First-principles data

Measurements on Tl4Ta2S11 (P-1) find a volume of 25.74 Å³/atom (diffraction). Tl4Ta2S11 (P-1) was studied in r²SCAN, where its mean atomic volume equals 26.8 Å3/atom. In the lab, LiCu3TiS4 (P-43m) shows a = 5.506 Å (single crystal, 293 K, single-crystal X-ray diffraction). Within BEEF-vdW, LiCu3TiS4 (P-43m) is found to have an a of 5.543 Å. Experiment gives BiSCl (Pnma) a band gap of 1.89 eV (experimental value quoted from Springer Materials). Within PBE0, demicheleite-(Cl) (BiSCl) (Pnma) (on the r2SCAN+rVV10 structure) (remark: it relaxed far from the starting structure) is found to have a computed smallest direct band-gap energy E_g,dir of 3.33 eV. Within RPBE, Heusler LiPd2Ge is found to have a mean atomic volume of 14.5 Å3/atom.